Nb<sub>4</sub>Sn<sub>3</sub> in No. 139 by r²SCAN => formation energy -0.15 eV/atom
Ba<sub>6</sub>Ca<sub>7</sub> in No. 166 by PBEsol => formation energy 0.03 eV/atom
Rb2Cu2ZrS4 in C2/m by r2SCAN+rVV10 => formation energy -1.30 eV/atom
TaV in No. 65 by r²SCAN => formation energy 0.05 eV/atom
Al<sub>17</sub>As<sub>15</sub>S<sub>48</sub> in No. 8, NSP calculation by optB86b-vdW => formation energy -0.65 eV/atom
Fe<sub>2</sub>GeO<sub>5</sub> in No. 2 by HSE06 => formation energy -1.72 eV/atom
Ba3ReN3 in P63/m by r²SCAN => formation energy -0.83 eV/atom
MgHgZn<sub>2</sub>Se<sub>4</sub> in No. 82 by HSE06+D3 => formation energy -0.83 eV/atom
NaBa<sub>7</sub>Ta<sub>16</sub>O<sub>48</sub> in No. 162 by r2SCANh => formation energy -3.19 eV/atom
Sr7MnRu8F48 in P1 by r²SCAN => formation energy -2.79 eV/atom
orthorhombic NaTaO3 in Pnma, no spin by r²SCAN => formation energy -2.90 eV/atom; vs observed: NaTaO3 (orthorhombic perovskite, Pnma): formation enthalpy -1378 kJ/mol (powder, 298 K, oxide melt solution calorimetry with thermochemical cycle)
NbMoO<sub>4</sub> in No. 65 by r2SCAN+U => formation energy -2.58 eV/atom
BaCuSb in No. 194 by r2SCAN+rVV10 => formation energy -0.84 eV/atom
Ti2BeSi2 in P4/mbm by r²SCAN => formation energy -0.48 eV/atom
CaLaGe in P63/mmc by r2SCAN+rVV10 => formation energy -0.64 eV/atom
LaCu<sub>3</sub>Si<sub>2</sub> in No. 191 by r²SCAN => formation energy -0.28 eV/atom